Calculated properties

We ran PET-OMat-S (machine-learned potential) on MoRh (P4/mmm) (-0.8% biaxial strain in the (001) plane) and found that its V/N is 14.6 Å³/atom.

When unstrained Fe (Fm-3m) is measured, the volume is 11.89 Å³/atom (diffraction). We ran MS-B86bl on fcc Fe (Fm-3m) (-0.5% uniaxial strain along [110]) and found that its V/N is 12.1 Å³/atom.

When BaSrHgP<sub>2</sub> (Cmc2<sub>1</sub>, No. 36) is calculated with DFT-LDA, the directional harmonic mean hole mass ⟨1/m<sub>h</sub>*⟩⁻¹ is 0.245 m_e.

When C<sub>6</sub>F<sub>4</sub>I<sub>2</sub> (P2<sub>1</sub>/c, No. 14) (+2% biaxial strain in the (001) plane) is calculated with DD-r²SCANH, the computed bandgap energy is 5.58 eV.

When monoclinic benzene (C<sub>6</sub>H<sub>6</sub>) (at 2 GPa) is calculated with HSE06+D3 (remark: doubtful), the directional harmonic mean hole mass ⟨1/m<sub>h</sub>*⟩⁻¹ is 1.973 m_e.

We ran SCAN+rVV10 on stannite Cu<sub>2</sub>ZnSiTe<sub>4</sub> and found that its V/N is 25.9 Å³/atom.

When C8H20AuF6N4P (C2/m) at ambient pressure is measured, the volume is 9.40 Å³/atom (90 K, diffraction). We ran HSE06+D3 on C<sub>8</sub>H<sub>20</sub>AuF<sub>6</sub>N<sub>4</sub>P (C2/m, No. 12) (at 1 GPa) and found that its V/N is 8.7 Å³/atom.

We ran r2SCAN meta-GGA on TiCo<sub>2</sub>IrSi<sub>5</sub> (P3m1, No. 156) (-1% biaxial strain in the (0001) plane) and found that its V/N is 13.9 Å³/atom.